Calculated properties

When Ta2NbN3 [Cm] (-2% biaxial strain in the (001) plane) is calculated with GGA-PBEsol, the DOS within ~0.2 eV of EF is 0.059 states/eV per atom, the strain energy is 21.45 meV/atom and the ⟨σ∥⟩ (tension positive) is -16.50 GPa. When orthorhombic HfLiZr₂ [Pmm2, orthorhombic] (+1.5% uniaxial strain parallel to [001]) is calculated with SCAN, the DOS within ~0.2 eV of EF is 1.162 states/eV per atom and the average electron speed at the Fermi level is 2.582 10⁵ m/s. We ran r²SCAN on BaMnS3 [P63/mmc] (no spin) and found that its DOS within ~0.2 eV of EF is 0.951 states/eV per atom. We ran DFT-LDA on tetragonal Co₂B (dicobalt boride) [I4/mcm, tetragonal] and found that its DOS within ~0.2 eV of EF is 1.086 states/eV per atom, its spin polarization near EF is -46.89 % and its maximum spin magnetic moment on a single atom is 0.795 μ_B. Experiment gives Co2B (I4/mcm) an ordered moment of 0.76 μB (tetragonal I4/mcm, for Co, magnetization).